Calculated properties

According to GW (G0W0 from PBE), ScPb2NbO6 in Amm2 has a calculated E<sub>g</sub> of 4.13 eV. Experimentally, ScPb2NbO6 (alloy, Pm-3m) has a band gap of 3.2 eV (optical absorption edge).
At the DFT (PBEsol) level, ZnScInSSe3 in P1, triclinic shows a m<sub>e</sub>* of 0.71 mₑ.